First-principles data

[RPA@r2SCAN] dizirconium silicide (Zr2Si) (P4/nmm, tetragonal): enthalpy of formation = -0.7 eV/atom; vs experimental value: Zr2Si (I4/mcm): formation enthalpy -210 kJ/mol, or -0.724 eV/atom (298 K)
[MACE-MPA-0+D3(BJ) (machine-learned potential)] HfS6Se2Zr3 (R-3m, rhombohedral) (remark: without LO-TO splitting): maximum zone-center phonon frequency (no LO-TO splitting) = 318 cm⁻¹
[TM] body-centered cubic elemental silver, P = 2 GPa: N(E) within ~0.2 eV of EF = 0.280 states/eV per atom, mean Fermi speed = 13.64 10⁵ m/s
[MACE-MPA-0 (machine-learned potential)] S4Sn3Te4Zr (C2, monoclinic): softest optical mode frequency at q = 0 (negative if unstable) = 37.00 cm⁻¹
[WC] B19 TiPt (Pmma), +4.5% uniaxial strain along [010], other dimensions held: N(E) within ~0.2 eV of EF = 1.216 states/eV per atom, mean Fermi speed = 2.702 10⁵ m/s, strain energy = 31.79 meV atom⁻¹, uniaxial stress (+ tensile, − compressive) = 13.14 GPa
[BLYP] Au2Ga5InSr2 (C2, monoclinic): N(E) within ~0.2 eV of EF = 0.413 states/eV per atom
[DFT-r2SCAN] CoGe2NiTi2 (Pmc2_1, orthorhombic), at the lattice parameters of Ti2CoIrGe2: average nearest-neighbor distance = 2.479 Å, avg. NN distance at the Ni site (12 neighbors) = 2.706 Å
[rMS-RPBEl] FNbO7SbTa (Amm2, orthorhombic): atomic volume = 12 A^3/atom
[PET-OMat-S+D3(BJ) (machine-learned potential)] C14H16N2S6 (P-1, triclinic), P = 4 GPa: atomic volume = 9 A^3/atom
[DFT-r2SCAN] Ag2O (R-3m): calculated band-gap energy = 0.0 eV; vs experimental value: Ag2O (Pn-3m): optical gap 1.34 eV (roughly, from a Tauc plot that assumes an indirect gap, at an unstated temperature, by diffuse reflectance, on a powder)
[DFT-PBEsol] BAlSb2 (Cm): enthalpy of formation = 0.4 eV/atom
[rev-vdW-DF2] CuO4SnZn2 (Imm2, orthorhombic), P = 8 GPa: a = 5.499 Å, b = 5.504 Å, cell length c = 6.525 Å, calculated density = 6.339 g/cm3, average nearest-neighbor distance = 2.008 Å, shortest O–neighbor distance in the first coordination shell = 1.968 Å
[EV93] HgMg5Se4Te2 (P3m1, trigonal): electron effective mass = 0.20 mₑ
[DFT-r2SCAN] Cl6CuLi3 (R3, rhombohedral): atomic volume = 19 A^3/atom
[vdW-DF-cx] NbCrF6 (P4/mmm): magnetization M = 0.5 μB/atom
[LAK] Heusler AlCo2Ti (Fm-3m, cubic) (remark: doubtful): magnetization M = 0.3 μB/atom; vs experimental value: saturation moment per atom 0.177 μB (at 4.2 or 5 K)
[DFT-HSE06] ScAl5As5Se (P1): calculated band-gap energy = 0.0 eV
[DFT-PBEsol] Al4Cu5 (I4/mmm, tetragonal), under uniaxial strain of -3% in the [100] direction: atomic volume = 13 A^3/atom
[OFR2] Au2BiInSn (P3m1, trigonal): N(E) within ~0.2 eV of EF = 0.371 states/eV per atom
[DFT-r2SCAN] CN2NbW2 (Amm2, orthorhombic): atomic volume = 10 A^3/atom
[HISS] GeS4Zn3 (Pmm2, orthorhombic): calculated band-gap energy = 1.8 eV
[DFT-r2SCAN] SiCP2 (P1): enthalpy of formation = 0.2 eV/atom
[DFT-HSE06] hexagonal lanthanum oxysulfide (P-3m1, trigonal): calculated minimum direct band gap = 4.416 eV
[r2SCAN+D3(BJ)] MgCu2F12 (P-4m2): atomic volume = 13 A^3/atom